Calculated properties

With r2SCAN meta-GGA, we obtain for Sr3Mg8Zn3 [Immm] an atomic volume of 26.9 Å³ per atom.
Calculations on orthorhombic Ag4In [Fdd2] with r2SCAN meta-GGA yield an atomic volume of 18.2 Å³ per atom.
With r2SCAN+rVV10, we obtain for orthorhombic Ca3Au2Bi2 [Cmmm] an atomic volume of 26.4 Å³ per atom.
With r2SCAN meta-GGA, we obtain for hexagonal EuTl2 [P63/mmc] an atomic volume of 30.1 Å³ per atom. Measurements on EuTl2 (P63/mmc) find a volume of 29.14 Å³/atom (diffraction).
With r2SCAN meta-GGA, we obtain for rhombohedral Co3Ge2 [R-3m] an atomic volume of 13.0 Å³ per atom.
Calculations on monoclinic K4Mo2O6S2·3H2O [C2/c] with r2SCAN meta-GGA yield an atomic volume of 16.4 Å³ per atom.
With r2SCAN meta-GGA, we obtain for cubic Fe2MnSi [Fm-3m] an atomic volume of 10.8 Å³ per atom. Experiment gives it a volume of 10.92 Å³/atom (diffraction).
Calculations on monoclinic La4CoIn [C2/m] with r2SCAN meta-GGA yield an atomic volume of 30.1 Å³ per atom.
Calculations on tetragonal Ca3Ag2 [P4/mbm] with r2SCAN meta-GGA yield an atomic volume of 28.8 Å³ per atom.
Calculations on LaAu4ZnAl2 [R-3m] with r2SCAN meta-GGA yield an atomic volume of 19.3 Å³ per atom.
With r2SCAN+rVV10, we obtain for orthorhombic Pb2US4 [Pbam] an atomic volume of 26.5 Å³ per atom.
Calculations on orthorhombic ordered W0.75Mo0.25 [Immm] with r2SCAN meta-GGA yield an atomic volume of 15.8 Å³ per atom.
Calculations on orthorhombic Pd6ZnAl5 [Immm] with r2SCAN meta-GGA yield an atomic volume of 14.2 Å³ per atom.
With r2SCAN meta-GGA, we obtain for tetragonal Hf2Fe2CoRhAl2 [P-4m2] an atomic volume of 13.8 Å³ per atom.
With r2SCAN meta-GGA, we obtain for orthorhombic Ca2Ni3B6 [Cmmm] an atomic volume of 10.5 Å³ per atom.
With r2SCAN+rVV10, we obtain for Rb2HgPuCl6 [P-1] an atomic volume of 33.1 Å³ per atom.
Calculations on rhombohedral Ti2Ir3Ga2 [R-3m] with r2SCAN meta-GGA yield an atomic volume of 15.7 Å³ per atom.
With r2SCAN+U+rVV10, we obtain for triclinic AgMoCl6 [P-1] an atomic volume of 24.3 Å³ per atom.
With r2SCAN+rVV10, we obtain for monoclinic Tl2PbGeCl6 [C2/m] an atomic volume of 29.7 Å³ per atom.
With r2SCAN meta-GGA, we obtain for monoclinic Mg8RuZn2 [C2/m] an atomic volume of 19.1 Å³ per atom.
Calculations on SrNi5Sb2 [Immm] with r2SCAN meta-GGA yield an atomic volume of 16.7 Å³ per atom.
With r2SCAN+rVV10, we obtain for monoclinic Tl2Sc2PaSe6 [C2/m] an atomic volume of 29.0 Å³ per atom.
With r2SCAN meta-GGA, we obtain for monoclinic CaLaRhGe2 [C2/m] an atomic volume of 23.4 Å³ per atom.
Calculations on NaLi2LaCl6 [R3] with r2SCAN meta-GGA yield an atomic volume of 24.0 Å³ per atom.